DFT results

## cubic Li$_{3}$Bi [#225], (001) in-plane biaxial strain of +2.4%, no out-of-plane cell relaxation
DFT (PBEsol) results
average distance from each atom to its closest neighbor: 2.924 Å
shortest bond length from Li to its first coordination sphere: 2.924 Å
longest center-to-vertex distance in the Li coordination polyhedron: 2.924 Å

## SnSSe, ultrathin sheet
DFT-LDA results
average distance from each atom to its closest neighbor: 2.596 Å
thickness d from the bottommost to the topmost atom: 3.204 Å
a: 3.693 Å
lattice parameter b: 6.385 Å
average distance from the Sn site to its 6 nearest neighbors: 2.621 Å

## hexagonal CuSe, (0001) in-plane biaxial strain of +1.5%, no out-of-plane cell relaxation
DFT (PBE) results
electronic density of states near the Fermi level (within about 0.4 eV): 0.391 states/eV per atom
strain energy per atom: 4.914 meV atom⁻¹
mean in-plane stress (negative in compression): 2.572 GPa

## YBi$_{2}$O$_{4}$Cl [#123], +2.25% equibiaxial strain in (110)
PET-OMat-S+D3(BJ) (machine-learned potential) results
atomic volume: 17.2 Å³ per atom
experimental value: unstrained YBi2O4Cl (P4/mmm): volume 16.46 Å³/atom (diffraction)

## SnWO$_{5}$ [#6], -1.6% equibiaxial strain in (001)
SevenNet-l3i5 (machine-learned potential) results
atomic volume: 13.9 Å³ per atom

## ScPb$_{2}$NbO$_{6}$ [#38], -2% equibiaxial strain in (100)
DFT (PBE) results
calculated bandgap energy: 2.79 eV
experimental value: unstrained ScPb2NbO6 (alloy, Pm-3m): band gap 3.2 eV (optical absorption edge)

## HfCl$_{4}$ [#13], -1% uniaxial deformation along [001]
HSE06@PBE results
calculated bandgap energy: 5.38 eV

## Ni, shear strain of +2.25% between the [110] and [001] directions
r2SCAN meta-GGA results
total magnetic moment per atom: 0.74 μB/atom
experimental value: unstrained Ni (fcc, Fm-3m): saturation moment per atom 0.6 μB

## AlGa3O6 [R3], +3% biaxial strain in the (0001) plane
r2SCAN+D3(BJ) results
m$_{h}$* (harmonic average over directions): 1.678 m0

## AuIn4 [Ccce], +2% biaxial strain in the (010) plane
vdW-DF2 results
electronic density of states near the Fermi level (within about 0.2 eV): 0.510 states/eV per atom
mean in-plane stress (negative in compression): 0.636 GPa

## Ta3Ir3Ge2Si [P-6]
LDA (VWN) results
D(E$_{F}$): 0.897 states/eV per atom

## marcasite RuP$_{2}$
DFT-LDA results
atomic volume: 14.2 Å³ per atom
experimental value: volume 14.42 Å³/atom (diffraction)

## zinc-blende HgO
CHGNet 0.3.0 (machine-learned potential) results
atomic volume: 18.3 Å³ per atom
experimental value: HgO (Imm2): volume 16.13 Å³/atom (diffraction)

## P, ultrathin sheet, in-plane ε$_{xx}$ = ε$_{yy}$ = +1.6%
revPBE results
CBM depth below vacuum: 3.91 eV

## AlBAs$_{2}$ [#156], keeping the GaBAs$_{2}$ lattice
PBE+D3 results
calculated bandgap energy: 0.23 eV

## CdZn$_{3}$Se$_{2}$Te$_{2}$ [#6], under 1 GPa
DFT (PBEsol) results
remark: doubtful
m$_{h}$* (harmonic average over directions): 0.455 m0

## AlAsO$_{4}$ [#82]
DFT-LDA results
remark: without LO-TO splitting
highest Γ-point phonon frequency: 907 1/cm

## ScTaO4 [P-4m2], at 4.5 GPa
DFT (PBEsol) results
atomic volume: 10.2 Å³ per atom

## Ba2BiTaO6 [I4/m], +2.4% uniaxial strain along [001], other dimensions held
DFT-LDA results
lowest q = 0 optical phonon frequency ν$_{opt}$ (minus sign if imaginary): 29.95 1/cm

## HfTiS4 [P-3m1], +1% biaxial strain in the (0001) plane
PET-OMat-S+D3(BJ) (machine-learned potential) results
remark: without LO-TO splitting
highest Γ-point phonon frequency: 348 1/cm

## TaW [Pm-3m]
DFT-LDA results
remark: doubtful: it includes the strain energy of another functional's geometry
energy per atom referenced to the Cmmm atomic arrangement: -34.68 meV atom⁻¹

## ZrTi$_{2}$VSi$_{4}$ [#25]
PET-MAD-S 1.6 (machine-learned potential) results
E$_{form}$: -0.46 eV per atom

## PbSe [#63], under 1 GPa
rev-vdW-DF2 results
atomic volume: 27.9 Å³ per atom
experimental value: PbSe (Fm-3m) at ambient pressure: volume 28.45 Å³/atom (120 K, diffraction)

## CoRuSi$_{4}$ [#123]
SevenNet-0 (machine-learned potential) results
E$_{form}$: -0.43 eV per atom